beta-vanadium(V) oxide was studied in r2SCAN+U, where its atomic volume equals 12 Å³/atom. Experimentally, V2O5 (Pmmn) has a volume of 12.91 Å³/atom (diffraction). Hf₃Sn₅S₁₂ (space group Pm) was studied in r2SCAN+rVV10, where its atomic volume equals 24 Å³/atom. RaGeAs₂ (space group P2₁/c) was studied in HSE06+D3, where its atomic volume equals 29 Å³/atom. KCu2ScB2S6 (space group P-3) was studied in HSE, where its atomic volume equals 22 Å³/atom. Within r²SCAN, ThPt15In2Sn2 (space group P4/mmm) is found to have an atomic volume of 17 Å³/atom. Within r2SCAN+U, Ag₂Ni₃Mn₃FePt(AsO₄)₂(PO₄)₄ (space group P2) is found to have an atomic volume of 11 Å³/atom. AgSbTeO6 (space group Pna21) was studied in r²SCAN, where its atomic volume equals 13 Å³/atom. Within rev-vdW-DF2, yttrium(III) telluride (space group P2/m) is found to have an atomic volume of 34 Å³/atom. TiGe₂O₆ (space group C2/c) was studied in r²SCAN, where its atomic volume equals 13 Å³/atom. Within HSE06+D3, NiAs₂S₄ (space group P2₁/c) is found to have an atomic volume of 21 Å³/atom. Li₆Cu₂ZnGe₃ (space group Imm2) was studied in r2SCAN+rVV10, where its atomic volume equals 13 Å³/atom. Within r²SCAN, ScHfTe₃ (space group Imm2) is found to have an atomic volume of 29 Å³/atom. Within r²SCAN, Pd₅Zn₂In₂ (space group P3̄m1) is found to have an atomic volume of 16 Å³/atom. Within r2SCAN+rVV10, PbSiF6 (space group R-3m) is found to have an atomic volume of 12 Å³/atom. Cs₂Pt₃SnTe₆ (space group R3̄m) was studied in r2SCAN+rVV10, where its atomic volume equals 33 Å³/atom. Within r²SCAN, CoCuAl3 (space group P3m1) is found to have an atomic volume of 14 Å³/atom. CuRhSe2S2 (space group P21/c) was studied in r²SCAN, where its atomic volume equals 18 Å³/atom. Tl₂CuBrCl₂ (space group Cmmm) was studied in r²SCAN, where its atomic volume equals 28 Å³/atom. Within r²SCAN, MgAgP (space group F4̄3m) is found to have an atomic volume of 19 Å³/atom. LiTaOF₄ (space group P4/n) was studied in r2SCANh, where its atomic volume equals 13 Å³/atom. Within r2SCANh, calcium indate (space group Fd3̄m) is found to have an atomic volume of 14 Å³/atom. Lu6WO12 (space group R-3) was studied in HSE, where its atomic volume equals 13 Å³/atom. Ba₃Si₆O₆(CN₂)₃N₄ (space group P3) was studied in PBE0, where its atomic volume equals 15 Å³/atom.